DFT results

| Compound | Symmetry | System | Method | Remark | Result | observed |
|---|---|---|---|---|---|---|
| monoclinic Ir2Ni6GeSi7 | Pm, no. 6 | -1% equibiaxial strain in (001) | r2SCAN meta-GGA | - | mean atomic volume 12.6 A^3/atom | - |
| MnPtAs | F-43m | spins alternating (111) planes | DFT (PBE) | - | total magnetic moment per atom 0.00 Bohr magnetons per atom | - |
| monoclinic GeSi3O8 | C2, no. 5 | +1% equibiaxial strain in (001) | RPBE | - | me* 0.92 m₀ | - |
| orthorhombic NaLiFeF4 | Imma, no. 74 | - | PBE+U | - | total magnetic moment per atom 0.57 Bohr magnetons per atom | - |
| MgNiCr4O8 | F-43m | +3.6% biaxial strain in the (111) plane, other dimensions held | DFT (PBE) | doubtful | electronic density of states near the Fermi level (within about 0.4 eV) 0.536 states/eV per atom; DOS spin polarization near EF 11.90 % | - |
| trigonal Sn2S3Se | P3m1, no. 156 | -2.4% equibiaxial strain in (0001) | PBE+D3(BJ) | - | calculated band gap Eg 0.39 eV | - |
| tetragonal zirconium titanate | P-4m2, no. 115 | under an applied pressure of 2.5 GPa | r²SCAN0 | - | calculated band gap Eg 5.00 eV | ZrTiO4 (alloy, Pbcn) at ambient pressure: band gap = 3.65 eV (diffuse reflectance at room temperature) |
| ZrTi3Si3Ge | Pm | +3.6% biaxial strain in the (001) plane | r2SCAN meta-GGA | - | electronic density of states near the Fermi level (within about 0.2 eV) 0.376 states/eV per atom; E_strain 32.51 meV per atom; mean in-plane stress σ∥ (positive = tensile) 8.913 GPa | - |
| tetragonal VCoNiSi6 | I4mm, no. 107 | - | DFT (PBEsol) | - | mean atomic volume 13.4 A^3/atom | - |
| orthorhombic In2BSb3 | Imm2, no. 44 | +1.2% uniaxial deformation along [001] | PBE+D3(BJ) | - | mean atomic volume 28.6 A^3/atom | - |
| MgPbO2 | P4mm | - | SevenNet-0+D3(BJ) (machine-learned potential) | - | c44 4.84 GPa; Poisson's ratio (Voigt–Reuss–Hill average) 0.281 | - |
| hexagonal Ta4WN5 | P-6m2, no. 187 | +1% uniaxial deformation along [0001] | PET-OMat-S (machine-learned potential) | - | E_strain 2.040 meV per atom; uniaxial normal stress (compression negative) 5.934 GPa | - |
| orthorhombic Ge3Si5 | Pmm2, no. 25 | +3% biaxial strain in (001), no Poisson relaxation | PET-OMat-S (machine-learned potential) | - | E_strain 20.29 meV per atom; mean in-plane stress σ∥ (positive = tensile) 4.717 GPa | - |
| Zn2AgAl | F-43m | - | DFT (PBE) | - | formation energy from the elements 0.08 eV/atom | - |
| B2 ScRu | Pm-3m, no. 221 | +1.5% equibiaxial strain in (001) | DFT (PBE) | without LO-TO splitting | top zone-centre optical mode 203 cm-1 | - |
| hexagonal SbB3N4 | P-6m2, no. 187 | at the lattice parameters of AlB3N4 | DFT-LDA | - | electronic density of states near the Fermi level (within about 0.2 eV) 0.204 states/eV per atom | - |
| trigonal titanium disulphide | P-3m1, no. 164 | +2% equibiaxial strain in (0001) | GFN1-xTB (tight binding) | doubtful: it relaxed to a cell whose proportions differ from the given one's by over 8% | mean atomic volume 17.8 A^3/atom | unstrained TiS2 (P-3m1): volume = 19.14 Å³/atom (diffraction) |
| rhombohedral ScInN2 | R-3m, no. 166 | - | r2SCAN meta-GGA | - | calculated band gap Eg 2.26 eV | - |
| cubic K2TaNbO6 | Fm-3m, no. 225 | - | DFT (PBEsol) | - | calculated band gap Eg 1.77 eV | KTa0.5Nb0.5O3 (alloy): band gap = 3.6 eV |
| monoclinic Ge2COS | Cc, no. 9 | -0.75% equibiaxial strain in (001) | PBE0@PBE | - | calculated lowest direct bandgap 3.345 eV | - |
| rhombohedral CdCuS2 | R3m, no. 160 | - | PET-OMat-S (machine-learned potential) | - | formation energy from the elements -0.32 eV/atom | - |
| monoclinic SiSn | Cm, no. 8 | +2% biaxial strain in (001), no Poisson relaxation | PBE0 | doubtful: the step to a band edge, which was taken from another method's bands, may not hold here | calculated lowest direct bandgap 1.131 eV | - |
| Sr3In | Fm-3m | - | PET-OMAD-S (machine-learned potential) | without LO-TO splitting | top zone-centre optical mode 117 cm-1 | - |
| Mo2SeTe3 | - | 2D sheet, in-plane uniaxial ε = +1%, ⊥ shortest lattice translation | DFT (PBEsol) | - | E_strain 0.844 meV per atom; uniaxial stress (tension positive) 0.900 N/m | - |